First-principles data

Pt [Fm-3m] | DFT (PBE) | V/N 15.6 Å3/atom [observed: volume = 15.08 Å³/atom (diffraction)]